With PBE, we obtain for ordered In$_{0.5}$Ga$_{0.5}$Bi (space group R$\bar{3}$m) a formation energy of 0.09 eV per atom.
Calculations on Sr$_{2}$TiNbO$_{6}$ (space group P4/mmm) (-2.4% uniaxial strain parallel to [001]) with PBEsol yield a volume of 12.3 Å³ per atom.
With MACE-MPA-0 (machine-learned potential), we obtain for In$_{4}$Ga$_{2}$P$_{3}$As$_{3}$ (space group Cm) a formation energy of -0.27 eV per atom.
With r2SCAN, we obtain for delta-tungsten mononitride a formation energy of -0.16 eV per atom. When it is measured, the formation enthalpy is -24.5 kJ/mol (δ, WC-type, 298 K).
Calculations on rhombohedral aluminum carbide (space group R$\bar{3}$m) (-1.5% biaxial strain parallel to (0001)) with PBEsol yield a mean electron effective mass of 0.34 electron masses.
With BLYP, we obtain for HfMo2N3 (space group P-3m1) a density of states within about 0.4 eV of the Fermi level of 0.365 states/eV per atom.
Calculations on TiSiN$_{2}$O (space group P2$_{1}$) (under biaxial strain of +4.5% in the (001) plane, other dimensions fixed) with PW91 yield a calculated band gap of 2.07 eV.
Calculations on rock-salt RbBr (space group Fm-3m) (-1% biaxial strain in the (001) plane) with PBEsol yield a static dielectric constant of 5.1. In the lab, unstrained RbBr (Fm-3m) shows a static permittivity of 4.83 (300 K).
With MS2, we obtain for a sheet of WTe2 a calculated band gap of 1.24 eV.
With PBE, we obtain for Zn$_{2}$NBr (space group Pnma) (-2.4% biaxial strain parallel to (100)) a mean electron effective mass of 0.22 electron masses.
Calculations on TiCo$_{6}$Ge$_{6}$ (space group P6/mmm) (-4.5% biaxial strain parallel to (0001)) with LDA yield a density of states within about 0.4 eV of the Fermi level of 0.761 states/eV per atom, an energy relative to the unstrained cell of 68.92 meV/atom and a mean in-plane stress, positive in tension of -21.91 GPa.
With PBEsol, we obtain for Ga2O3 (space group Pbcn) a shear modulus (Hill average) of 100.8 GPa and a Young's modulus (Hill average) of 262.5 GPa. As measured, Ga2O3 (C2/m) has a shear modulus of 79.9 GPa (single crystal, resonant ultrasound spectroscopy). As measured, Ga2O3 (β, C2/m) has a Young's modulus of 228 GPa (single crystal).
With SevenNet-0 (machine-learned potential), we obtain for VMo$_{3}$Ge$_{4}$Si$_{4}$ (space group Imm2) a bulk modulus of 179 GPa.
Calculations on Cd$_{2}$MnGeO$_{5}$ (space group P4/nmm) with PBE+U yield a volume of 13.8 Å³ per atom.
With HSE06@PBE, we obtain for Rb2PbO3 (space group Cmcm) (+0.8% uniaxial strain along [100]) a calculated smallest direct gap of 2.793 eV.
Calculations on AuYTe$_{2}$ (space group R3m) with PBE yield a density of 6.038 g/cm³, a mean distance to the nearest neighbour of 2.852 Å, a lattice constant a of 4.605 Å and a mean distance from the Y site to its 4 nearest neighbours of 2.979 Å.
With Stillinger-Weber (force field), we obtain for ordered ZnSe$_{0.5}$Te$_{0.5}$ (space group Pm) (Pm atomic arrangement with 44% mixed pairs) an energy relative to the Pm order with 56% unlike pairs of 5.895 meV/atom.
Calculations on ordered GaP$_{0.875}$Sb$_{0.125}$ (space group Cm) (+1.5% uniaxial strain parallel to [010]) with PBE yield a longest distance from P to its first shell of neighbours of 2.447 Å and a mean transverse strain of -0.302 %.
With PBE, we obtain for Hg$_{3}$S$_{2}$Se (space group P3m1) (at a pressure of 4 GPa) a lattice constant a of 4.199 Å, a lattice constant c of 10.32 Å, a density of 7.847 g/cm³, a mean distance to the nearest neighbour of 2.554 Å, a shortest distance from Hg to its first shell of neighbours of 2.525 Å and a longest distance from Hg to its first shell of neighbours of 2.645 Å.
With PBE+U, we obtain for CaYCr$_{2}$O$_{6}$ (space group Pmn2$_{1}$) a formation energy of -2.91 eV per atom.
Calculations on SbNbF$_{8}$ (space group C2/m) with PET-MAD-S 1.6 (machine-learned potential) (remark: doubtful: it includes the strain energy of another functional's geometry) yield a formation energy of -2.78 eV per atom.
Calculations on Mg$_{2}$SiGeO$_{6}$ (space group Cm) with PBE yield a formation energy of -2.30 eV per atom.
Calculations on ScGaAlN$_{3}$ (space group I4mm) (-2% biaxial strain parallel to (001)) with PBEsol (remark: doubtful) yield a static dielectric constant of 47.2.
Calculations on La$_{2}$ScAlO$_{6}$ (space group C2/m) with LDA yield a volume of 11.6 Å³ per atom.